Calculated properties

rev-vdW-DF2 gives 2H-WSe2 (P63/mmc) (+6.75% shear strain between [1-100] and [11-20]) a calculated Eg of 0.97 eV. Measurements on unstrained WSe2 (P63/mmc) find a band gap of 1.2 eV (indirect).
HSE06 gives cubic ordered Ga0.25Al0.75N (P-43m) (-0.75% biaxial strain in the (111) plane) a calculated Eg of 4.64 eV. Measurements on Ga0.25Al0.75N (alloy, wurtzite, P63mc) find a band gap of 5.25 eV (film, 300 K, deep-UV photoluminescence).
r2SCAN+D3(BJ) predicts that monoclinic MoTa2CO2 (Pm) has a calculated Eg of 0.00 eV.
WC predicts that wurtzite BeSe (P63mc) (+3% biaxial strain in the (11-20) plane, other dimensions held) has a calculated Eg of 3.00 eV. In experiments on unstrained BeSe (F-43m), the band gap is 4.0 eV.